First-principles data

Fe₂Ca₂O₅ (P3̄m1, No. 164) | r2SCAN+U | bulk elastic modulus 136 GPa
In₂SrBa₂O₆ (I4/mmm, No. 139) | HSE06 hybrid DFT | average volume per atom 16.5 Å³/atom
2H-CrCuO₂ | r2SCAN+U | heat of formation -1.76 eV per atom; vs observed: CrCuO2 (delafossite 3R, R-3m): formation enthalpy = -670.8 kJ/mol (powder, 298 K, third-law analysis of literature emf data with measured heat capacity)
MgCu₂GeO₄ (C2/m, No. 12) | r2SCAN meta-GGA | heat of formation -1.64 eV per atom
AlAg₉Ru₁₀Zr₅Sc₁₀ (I4, No. 79) | r2SCAN meta-GGA | shear modulus of elasticity 62 GPa | Young's modulus of elasticity 161 GPa
La₁₈OTe₃₅ (Pm, No. 6) | r2SCAN meta-GGA | average volume per atom 32.3 Å³/atom
Ni2Tl3 (P-3m1) | r2SCAN meta-GGA | theoretical energy gap 0.00 eV
Al₁₆Zn₈Li₁₆Se₃₉ (P1, No. 1) | r2SCAN+rVV10 | bulk elastic modulus 43 GPa
Na2YIO6 (P21/c) | r2SCAN meta-GGA | heat of formation -1.88 eV per atom
Zr₂PS₂ (R3̄m, No. 166) | r2SCAN+rVV10 | interlayer sliding barrier 2.08 meV/Å^2 | interlayer sliding barrier (at the harder gap if there are two) 2.08 meV/Å^2
RuLaSi (P4/nmm, No. 129) | r2SCAN meta-GGA | average volume per atom 21.6 Å³/atom; vs observed: volume = 20.92 Å³/atom (diffraction)
AgLiF₄ (P2₁/c, No. 14) | r2SCAN+rVV10 | heat of formation -1.91 eV per atom
Y2AgGaO5 (P31m) | evGW0 from r2SCAN | Eg^dir (evGW₀) 4.46 eV
Rh₇Mg₄As₆ (Im3̄m, No. 229), Heᵢ | revTPSS (remark: in a cell of 17 atoms) | binding energy Eb of one inserted He atom -2.21 eV | excess volume of the cell with one added He atom over the pristine cell 6.1 Å3
SbB₄Br₄ (P4/nnc, No. 126) | r2SCAN+rVV10 | average volume per atom 23.2 Å³/atom
Ti₂HfBa₃N₆ (Cmce, No. 64) | r2SCAN meta-GGA | average volume per atom 18.6 Å³/atom
CaC₂-III | r2SCANh | heat of formation -0.14 eV per atom; vs observed: CaC2 (C11, I4/mmm): formation enthalpy = -59.8 kJ/mol (298 K)
ZnCaOS (P6₃mc, No. 186) | r2SCAN meta-GGA | heat of formation -2.10 eV per atom
Ac₂Se₃ (I4̄2d, No. 122) | HSE06 hybrid DFT | theoretical energy gap 2.69 eV
PtMg₁₆Ca₇F₄₈(100) surface (Cm, No. 8) | r2SCAN meta-GGA (remark: may be polar) | surface energy σ 0.71 J m-2
HfGe (Pnma) | r2SCAN meta-GGA | smallest principal plasma frequency 2.44 eV | ωp (maximum over directions) 2.66 eV | ħω_p,a 2.44 eV | plasma frequency for light polarized along b 2.66 eV | c-axis plasma energy ħω_p 2.58 eV | √⟨v_F²⟩ 5.26 10⁵ m/s
SnPb₂Y (Cmcm, No. 63) | r2SCAN meta-GGA | bulk elastic modulus 55 GPa
W₂SiB₂(112) surface (Pmmn, No. 59) | r2SCAN meta-GGA | surface energy σ 1.50 J m-2
LiAlS2 (P-4m2), (001) surface | r2SCAN+rVV10 | ionization potential 4.20 eV
MgSr₅P₂F (I4/mcm, No. 140) | r2SCAN meta-GGA | crystallographic density Dx 3.28 g/cm³ | cohesive energy of the solid 3.43 eV per atom
VBeLiO₄ (R3, No. 146) | r2SCAN meta-GGA | theoretical energy gap 3.88 eV
Y₂Si₂O₇(110) surface (Fd3̄m, No. 227) | r2SCAN meta-GGA (remark: may be polar) | surface energy σ 1.52 J m-2
InCaSrNaO₄ (P2/m, No. 10) | r2SCAN meta-GGA | average volume per atom 13.7 Å³/atom
V₃La₂Sr₆LiO₁₆ (C2/m, No. 12) | r2SCAN+U | crystallographic density Dx 5.46 g/cm³ | energy above the convex hull of competing phases 15 meV/atom
Rh₂LaB₂ (Fddd, No. 70) | r2SCAN meta-GGA | heat of formation -0.76 eV per atom
NbTa₁₁GaBi₃O₃₆ (P1, No. 1) | r2SCANh | magnetization M 0.00 Bohr magnetons per atom
GeTe₂ (P2₁/c, No. 14) | r2SCAN+D4 | bulk elastic modulus 14 GPa